First-principles data

crystal & space group & case & theory & remark & result & observed \\
\hline
Mo$_{2}$CoS$_{4}$ & C2/m & - & BLYP & doubtful: it includes the strain energy of another functional's geometry & formation energy -0.51 eV/atom & - \\
Rh$_{2}$CoNiTi$_{3}$Al & Amm2 & - & PBEsol & - & density 7.617 g/cm³; mean distance to the nearest neighbour 2.572 Å; lattice constant a 2.998 Å; lattice constant b 8.474 Å; lattice constant c 8.479 Å; mean distance from Al to its 8 nearest neighbours 2.573 Å & - \\
Sc4SeTe4S & - & sheet & PBE & - & formation energy -1.24 eV/atom & - \\
MgGeN2 & R-3m & neutral Mg vacancy, 28-atom cell & rSCAN & - & calculated widest gap near the Fermi level 2.757 eV; calculated gap between filled and empty levels 0.000 eV & MgGeN2 (Pna21): band gap 4.28 eV (film, optical transmittance) \\
half-Heusler YNiBi & F$\bar{4}$3m & (110)-oriented surface, t$_{film}$ = 13.5 Å & r2SCAN & - & ionization energy 3.54 eV & - \\
FeCo$_{3}$ & P4/mmm & (110)-oriented surface, t$_{film}$ = 5.3 Å & PBE & - & calculated band gap 0.00 eV & - \\
C54-titanium disilicide & - & neutral Si vacancy ($\mathrm{V_{Si}}$), 36 atoms per supercell & r2SCAN & - & density of states within about 0.4 eV of the Fermi level 0.404 states/eV per atom & - \\
WSSe & R3m & - & HSE06 & - & calculated band gap 1.34 eV & WSSe (R3m): optical gap 1.84 eV (film, 1 layer, photoluminescence band centre) \\
ordered ZnS$_{0.75}$Se$_{0.25}$ & P3m1 & (11$\bar{2}$0)-oriented surface, t$_{film}$ = 5.7 Å & PET-OMAD-S (machine-learned potential) & - & surface energy 0.44 J/m2 & - \\
La$_{3}$AgGeS$_{7}$ & P6$_{3}$ & neutral S vacancy ($\mathrm{V_{S}}$) (site 3 of 3), 24 atoms per supercell & HSE06@PBE & - & calculated widest gap near the Fermi level 2.933 eV; calculated gap between filled and empty levels 2.933 eV & undoped La3AgGeS7 (hexagonal, P63): band gap 2.5 eV \\
Mo3S4SeTe & Cm & sheet, 2 layers & r2SCAN+rVV10 & doubtful & electron affinity 3.89 eV & - \\
Ir$_{2}$SbAsS$_{2}$ & P2$_{1}$ & (001)-oriented surface, t$_{film}$ = 17.7 Å & PBEsol & - & mean distance to the nearest neighbour 2.373 Å; distance between the film's outermost nuclei 16.48 Å; shortest distance between two atoms 2.227 Å & - \\
CdTiBrCl$_{5}$ & - & 2D sheet & HSE03 & - & calculated band gap 2.87 eV & - \\
Cs$_{2}$Pb$_{2}$I$_{5}$Br & I4/mmm & - & PET-OMAD-S+D3(BJ) (machine-learned potential) & - & formation energy -1.29 eV/atom & - \\
Cd$_{2}$MgZnS$_{3}$Te & Pm & - & PET-MAD-S 1.6 (machine-learned potential) & - & shear modulus (Hill average) 17.65 GPa; Young's modulus (Hill average) 47.85 GPa; highest zone-centre vibration of the computed cell 325.6 cm⁻¹; energy of mixing from Cd2Zn2S3Te and Cd2Mg2S3Te in the Pm structure -20.66 meV/atom; Poisson's ratio (Hill average) 0.356; longitudinal speed of sound in a polycrystal 4.233 km/s & - \\
ScSbO4 & I-4 & Lu substituting for Sc, 1 in 8 & revPBE & doubtful: it includes the strain energy of another functional's geometry & substitution energy 0.06 eV & - \\